GGA-PBEsol run on MnGa₂SiO₆ in P6̄m2 finished: calculated band-gap energy = 0.00 eV
HSE06@PBE run on Mo4SSe7 in Pm finished: calculated band-gap energy = 1.14 eV
HSE06@PBE run on aluminum phosphide, 2D slab finished: calculated band-gap energy = 3.19 eV
HSE06@PBE run on ilmenite-type lithium niobate in R3̄ finished: calculated band-gap energy = 5.88 eV [measured: LiNbO3 (R3c): band gap 4.0 eV (approximate value)]
r2SCAN+rVV10 run on ordered W₀.₅Mo₀.₅S₂ in P6̄m2 finished: calculated band-gap energy = 1.02 eV [measured: W0.5Mo0.5S2 (alloy, P63/mmc): band gap 1.4 eV (photoluminescence at ambient conditions)]
rev-vdW-DF2 run on SnSeTe in P3m1, in the unit cell of PtSeTe finished: calculated band-gap energy = 0.00 eV
WC run on ordered Sc₀.₅Al₀.₅N in P6̄m2 finished: calculated band-gap energy = 1.63 eV
GGA-PBEsol run on TaFePtNi in P4mm finished: calculated band-gap energy = 0.00 eV
HSE run on GeCrTe₃, 2D slab finished: calculated band-gap energy = 1.05 eV
HSE03 run on Ga3P2As in P3m1, on the lattice of In3P2As finished: calculated band-gap energy = 0.00 eV
HSE run on InCuOTe in Pmm2 finished: calculated band-gap energy = 0.00 eV
HSE06@PBE run on ordered In₀.₅Ga₀.₅N in P3m1, +1% axial strain along [0001] at fixed cross-section finished: calculated band-gap energy = 1.20 eV [measured: In0.5Ga0.5N (alloy, wurtzite, P63mc): band gap 1.75 eV (film, 295 K, optical absorption)]
GGA-PBEsol run on spinel cadmium gallate, ε_biax = -0.5% in the (001) plane finished: calculated band-gap energy = 1.72 eV [measured: unstrained CdGa2O4 (Fd-3m): band gap 3.5 eV (powder, diffuse reflectance)]
r2SCAN+D3(BJ)-ATM run on ScInSiGeO7 in P1 finished: calculated band-gap energy = 4.03 eV
TPSS run on SrAl₂TiO₆ in P4/mmm, in the unit cell of SrAl₂ZrO₆ finished: calculated band-gap energy = 0.48 eV
HSE06@PBE run on NaLiTa₂O₆ in R32, uniaxially strained by +1.5% along [11̄00] finished: calculated band-gap energy = 4.74 eV
PBE+D3(BJ) run on MgZn₂O₃ in P3m1 finished: calculated band-gap energy = 1.27 eV [measured: MgZn2O3 (alloy, P63mc): band gap 3.99 eV (film, optical transmission)]
TPSS run on Na₂TaNbO₆ in R3 finished: calculated band-gap energy = 2.74 eV
WC run on baddeleyite (zirconia), under 4 GPa pressure finished: calculated band-gap energy = 3.73 eV [measured: ZrO2 (monoclinic, P21/c) at ambient pressure: band gap 5.83 eV (direct)]
HSE06@PBE run on germanium difluoride in Pnma finished: calculated band-gap energy = 5.08 eV
HSE06@PBE run on ordered Sn₀.₆₂₅Ge₀.₃₇₅O in Cm, under 1 GPa pressure finished: calculated band-gap energy = 2.09 eV
GGA-PBEsol run on gamma titanium aluminide, ε_biax = -1.2% in the (100) plane finished: calculated band-gap energy = 0.00 eV [measured: unstrained TiAl (phase not stated): band gap 0 eV (metallic, no gap)]
r²SCAN run on AgCu₅Sn₂ in Pmm2, ε_biax = +0.8% in the (001) plane finished: calculated band-gap energy = 0.00 eV
RPBE+D3 run on zinc-blende GaAs in F-43m finished: calculated band-gap energy = 0.38 eV [measured: band gap 1.43 eV (bulk)]